compound & space group & system & lab value & method & remark & result \\
\hline
O$_{2}$Te & P2$_{1}$/c & - & - & r2SCAN, averaged at 300 K & - & mean hole mass 1.25 mₑ \\
HgMg$_{3}$ & I4/mmm & - & - & r²SCAN & - & density 5.40 g/cm³; energy above competing phases 55 meV/atom; cohesive energy 1.52 eV/atom; states at Fermi level 0.33 per eV per atom \\
Cu$_{2}$Li$_{2}$Si$_{2}$Y & P6$_{3}$mc & - & - & r²SCAN & - & net magnetic moment 0.00 μB per atom \\
Bi6UO12 & R-3 & - & - & r²SCAN & - & density 8.96 g/cm³; energy above competing phases -13 meV/atom; cohesive energy 4.55 eV/atom \\
C$_{3}$CoThY$_{3}$ & Imm2 & - & - & GGA-PBEsol & - & rise of pressure for each kelvin at fixed volume and 300 K by PBEsol 2.16 MPa/K; absolute value of the change of pressure for each kelvin at fixed volume and 300 K by PBEsol 2.16 MPa/K \\
H$_{4}$NiZr & I4$_{1}$/a & - & - & r2SCAN+rVV10 & - & net magnetic moment 0.00 μB per atom \\
K$_{2}$Te$_{3}$ & Immm & gap: HSE06, wavelength: 589, thickness: 500 & - & r2SCAN with independent particles and HSE06's gap, where absorption reaches 1 per μm & by direct transitions alone, 0.62 eV above the indirect gap & photon energy at which absorption reaches 1 per μm 1.76 eV \\
GaN$_{4}$Sc$_{3}$ & Pm$\bar{3}$m & - & - & HSE & - & computed least direct gap 0.64 eV \\
ISSb & P3m1 & gap: own, wavelength: 589, thickness: 500 & ISSb (phase not stated): refractive index 3.2 (middle principal value) & r2SCAN+D4 with independent particles and r2SCAN+D4's gap, at long wavelengths & - & long-wave refractive index by independent particles 3.36; long-wave birefringence by independent particles 0.386 \\
BrOY & R$\bar{3}$m & temperature: 300, mass of: Y, mass: 132.0 & - & Boltzmann equation in r2SCAN+rVV10, with Y's mass set to 132 & - & share of the lattice thermal conductivity that is tunnelling between modes at 300 K by the Boltzmann equation in r2SCAN, with one element's mass changed 1 %; share of the heat-carrying phonons' scattering that is by four-phonon collisions at 300 K by the Boltzmann equation in r2SCAN, with one element's mass changed 6 %; free path beyond which half of the heat is carried at 300 K by the Boltzmann equation in r2SCAN, with one element's mass changed 49.2 nm \\
Cu$_{4}$KS$_{3}$ & P4/mmm & wavelength: 2480, thickness: 10 & - & r2SCAN, from the optical spectrum & - & plasma energy of the free electrons 2.23 eV \\
BF$_{5}$Mg & C2/c & - & - & r2SCAN, of the electrons alone, at long wavelengths & - & birefringence 0.008; refractive index 1.354 \\
Ca$_{3}$In$_{2}$P$_{4}$ & Pnnm & - & - & a learned potential, harmonic, on a structure that the potential relaxed and DFT didn't & - & lowest optical phonon at Γ (negative if imaginary) by a learned potential 45 cm⁻¹; highest phonon at Γ without the LO shift by a learned potential 345 cm⁻¹; lowest phonon among the waves that double the cell (negative if imaginary) by a learned potential 29 cm⁻¹; most imaginary phonon (negative, or 0 if there is none) by a learned potential 0 cm⁻¹; top of the phonon spectrum by a learned potential 362 cm⁻¹; mean phonon frequency by a learned potential 195 cm⁻¹ \\
Br$_{3}$CsSn & Cmcm & - & - & HSE & - & computed band gap 2.57 eV \\
BiCo$_{2}$KO$_{6}$ & P312 & - & - & HSE & - & computed band gap 3.25 eV \\
C$_{16}$HgRb$_{4}$ & P$\bar{3}$m1 & - & - & r²SCAN & - & density 2.64 g/cm³; energy above competing phases 27 meV/atom; states at Fermi level 0.17 per eV per atom \\
ZrS & P63/mmc & - & ZrS (P4/nmm): volume 19.88 Å³/atom (diffraction) & r²SCAN & - & volume 17.7 Å³ per atom \\
zeta-phase C$_{3}$Ta$_{4}$ & - & - & - & GGA-PBEsol & - & resistivity at 300 K of a square wire 8 nm wide 38.1 μΩ cm \\
Mg2Cu3Si & P63/mmc & - & - & r²SCAN & - & formation energy -0.24 eV per atom \\
AcHfO$_{3}$ & Pm$\bar{3}$m & - & - & r²SCAN & - & least plasma energy over polarisations 4.91 eV; share of sunlight that a flat surface absorbs 28 %; share of daylight that a film 20 nm thick passes 87 % \\
ThReN$_3$ & R$\bar{3}$c & - & - & r2SCAN+rVV10 & - & width of the hyperbolic range of photon energy 0.00 eV; chroma C* 12; lightness L* 61; redness a* -7; yellowness b* -10; least plasma energy over polarisations 4.02 eV \\
Pb2Sc2O5 & Pbam & - & - & r²SCAN & - & electronic permittivity 5.64; lowest optical vibration at Γ 53 cm⁻¹; highest vibration at Γ, with the longitudinal shift 703 cm⁻¹ \\
Cl$_{4}$Pb & C2/c & - & - & HSE & - & computed least direct gap 2.94 eV \\
fergusonite NbO$_{4}$Tb & - & - & - & r2SCAN, Reuss's bound at 300 K & - & Reuss bulk modulus at 300 K by r2SCAN 139 GPa \\